We ran a photodiode's simulation (drift-diffusion, with HSE06's gap and carriers and r2SCAN's spectrum) on tetragonal InZnCsAs2 (space group #131) and found that its photodetector bandwidth is 1.75 GHz, its bandwidth-efficiency product (BEP) is 0.64 GHz, its J_sat is 675.6 A/cm² and its QE at 850 nm is 36 %.
When the (133) surface of TlVCl6 (space group C2/c) is calculated with r2SCAN+rVV10, the surface energy per unit area is 0.20 J/m^2.
When MgF2 (space group Pbcn) is calculated with a learned potential, harmonic, on a structure that the potential relaxed and DFT didn't, the lowest zone-center optical phonon frequency (MLIP, imaginary shown as negative) is 151 1/cm, the ω_max(Γ) (MLIP, no LO-TO splitting) is 538 1/cm, the MLIP-predicted frequency of the softest cell-doubling mode (negative for an unstable mode) is 122 1/cm, the most negative phonon frequency (MLIP, 0 if no imaginary modes) is 0 1/cm, the MLIP maximum phonon frequency is 640 1/cm and the MLIP-predicted mean phonon wavenumber is 335 1/cm. As measured, MgF2 (P42/mnm) has a highest zone-centre phonon of 515 cm⁻¹ (polarized Raman scattering at room temperature).
When orthorhombic Zn3LaSrNaO6 (space group #33) is calculated with r²SCAN, the largest principal value of the r2SCAN BTE lattice thermal conductivity tensor at 300 K is 2.52 W/m-K.
We ran Boltzmann transport with scattering in proportion to the density of states (r2SCAN's bands fitted to HSE06's, with spin-orbit coupling) on Sn3Ge (space group I-42d) (temperature: 300, bands: hse06) and found that its thermopower of the undoped material at 300 K with DOS-proportional scattering is -104 uV/K.
We ran HSE on Li2Sn2Te3 (space group R-3m) and found that its computed min. direct gap is 1.01 eV.
When a (310)-oriented surface of columbite-type Nb2NiO6 is calculated with r2SCAN+U, the surface energy per unit area is 1.12 J/m^2.
When trigonal V4Ta2O9 (space group #165) (temperature: 300) is calculated with Boltzmann equation in the hybrid HSE06 (remark: without scattering by spins), the average lattice thermal conductivity at 300 K from the Boltzmann transport equation (HSE06) is 11.38 W/m-K, the lowest directional lattice thermal conductivity at 300 K from the Boltzmann transport equation with HSE06 is 10.00 W/m-K and the ratio of κL along the most conductive direction to that along the least conductive at 300 K (Boltzmann transport, HSE06) is 1.21.